Computed values

NaLaS2 [R-3m] by GGA-PBEsol → formation energy from the elements -1.87 eV atom⁻¹
Sr3SSe2 [P-3m1] by WC → m$_{e}$* 0.39 m_e
Cu3Au-type Pt$_{3}$Cr, -0.75% biaxial strain parallel to (001) by GGA-PBEsol → frequency of the lowest Γ-point optical mode (negative values denote imaginary frequencies) 122.5 cm^-1
Ba$_{2}$Cu intermetallic [I4/mmm, no. 139] by r2SCAN+SOC → average DOS within approximately ±0.2 eV of the Fermi level 0.820 states/eV per atom, average Fermi velocity 4.087 10⁵ m/s
SrAgPt$_{2}$Sn intermetallic [I$\bar{4}$m2, no. 119] by r²SCAN → bulk resistivity at room temperature 18.2 μΩ cm
barium bismuth niobium oxide Ba$_{2}$BiNbO$_{6}$ [R$\bar{3}$, no. 148], +2% biaxial strain parallel to (0001) by HSE → theoretical minimum direct band gap 3.184 eV [experimental value: Ba2BiNbO6 (double perovskite, R-3): smallest direct gap 3.24 eV (film, UV-vis transmission and reflection)]
ordered InAs$_{0.5}$Sb$_{0.5}$ [P3m1, no. 156] by PET-OMAD-S (machine-learned potential) → incompressibility 45 GPa
rubidium cadmium zirconium oxide Rb$_{2}$CdZrO$_{4}$ [I$\bar{4}$, no. 82] by r²SCAN → theoretical VBM–CBM gap 3.23 eV
Tl$_{2}$SeBr$_{6}$ [I4/m, no. 87] by LDA (remark: doubtful) → hole effective mass (harmonic mean over directions) 0.968 m_e
ordered Si$_{0.5}$Ge$_{0.25}$Sn$_{0.25}$ [R3m, no. 160], at p = 8 GPa by HSE (remark: doubtful) → theoretical minimum direct band gap 0.815 eV
ordered AlP$_{0.75}$As$_{0.25}$ [P$\bar{4}$m2, no. 115], +0.8% uniaxial strain parallel to [100] by GGA-PBEsol (remark: without LO-TO splitting) → top zone-centre optical mode 454 cm^-1
yttrium iron sulfide YFe$_{2}$S$_{3}$ [P$\bar{3}$m1, no. 164] by r²SCAN (remark: not the ground state; without LO-TO splitting) → top zone-centre optical mode 307 cm^-1